formula  symmetry  system  lab value  method  remark  calculated bandgap energy [eV]
In2Si2O7  Fd-3m  -  -  GGA-PBE  -  1.8
trigonal AgAl  P-3m1  (10-10) face, 5.1 Å film  -  r²SCAN  -  0.0
monoclinic ordered Y3Ta0.5Nb0.5O7  C2/m  -  -  revPBE  -  3.0
monoclinic ordered Hf0.5Ti0.5O2  Pc  (010) face, 10.5 Å film  Hf0.5Ti0.5O2 (orthorhombic, Pbcn): optical gap = 3.42 eV (film, annealed, indirect allowed transition, XPS Hf:Ti 0.38:0.62, optical absorption)  HSE  doubtful: the cells may differ in a second way, such as a distortion that only some of them made, so their differences needn't come from the stated change  4.9
γ-LiAlO2  -  (001) face, 7.8 Å film  -  HSE  -  5.4
CdI2-type SnSe2  -  ultrathin sheet, 1 layer  bulk SnSe2 (P-3m1): band gap = 1.2 eV (300 K, optical absorption)  r2SCAN+rVV10  -  1.0
WS2  -  ultrathin sheet  -  GGA-PBEsol  -  0.0
trigonal ordered Cd0.5Zn0.5Te  P3m1  -  -  HSE06@PBE  -  1.3
β1-Cu3Al  -  (110) face, 4.1 Å film  -  GGA-PBE  -  0.0
monoclinic Na2CuF4  P21/c  (010) face, 4.6 Å film  -  GGA-PBEsol  -  1.2
Si3Ge2Sn  P3m1  (11-20) surface, 8.1 Å film, hydrogen-capped  -  GGA-PBE  -  1.2
cubic Ba2ZnWO6  Fm-3m  -  -  DFT-LDA  -  2.8
monoclinic ordered W0.25Mo0.75SeS0.5Te0.5  Pm  -  -  DFT-LDA  -  0.7
trigonal HfTaNb2N4  P3m1  (11-20) face, 6.0 Å film  -  GGA-PBEsol  -  0.0
TaNbO5  P21/m  (010) surface, 9.6 Å film  -  GGA-PBEsol  -  2.1
spinel FeCo2O4  -  -  -  GGA-PBE  -  0.0
tetragonal ordered Ba2Hf0.5Zr0.5PbO6  I4/mmm  -  -  HSE  -  1.5
Ga4Se3S3  P1  -  -  GLLB-SC  -  2.3
AlSe  C2/m  -  -  HSE06@PBE  -  1.9
rhombohedral Bi2Se3  R-3m  -  band gap = 0.27 eV (tetradymite, 298 K)  HSE03  -  0.5
hexagonal AlN  P-6m2  -  AlN (phase not stated): band gap = 6.2 eV (298 K, second group's measurement, ±0.1 eV, optical absorption)  HSE06@PBE  -  2.9
orthorhombic ordered CdS0.2Se0.8  Imm2  -  -  PBE+D3(BJ)  -  0.8
cubic Li2O  Fm-3m  (311) face, 12.6 Å film  bulk Li2O (Fm-3m): band gap = 8.0 eV  HSE06@PBE  -  4.1
orthorhombic tridymite (SiO2)  C2221  (110) surface, 13.1 Å film  bulk SiO2 (phase not stated): band gap = 8.8 eV (approximate value)  HSE06@PBE  -  3.7
ferroelectric LiNbO3  R3c  -  band gap = 4.0 eV (approximate value)  HSEsol  -  4.8
triclinic ordered Al0.75In0.25Se  P1  -  -  GGA-PBEsol  -  1.2
orthorhombic ordered Ba0.5Ca0.5Si2  C2221  (110) face, 6.5 Å film  -  WC  -  0.0
tetragonal BaSrBiCl  P4/mmm  (110) face, 6.6 Å film  -  r²SCAN  -  1.1
tetragonal BaLi2GeSe4  I-42m  -  band gap = 2.4 eV (powder)  HSE  -  2.2
GaAl3O6  Cm  -  GaAl3O6 (alloy, R-3c): band gap = 7.88 eV (film, XPS energy-loss onset)  GGA-PBE  -  3.6
monoclinic HfSSe  Cm  ultrathin sheet, 1 layer  -  HSE06@PBE  -  1.6
monoclinic ordered RuGe0.5Si0.5  P21  (001) face, 9.7 Å film  bulk RuGe0.5Si0.5 (alloy, P213): band gap = 0.2 eV (electrical transport)  GGA-PBE  -  0.0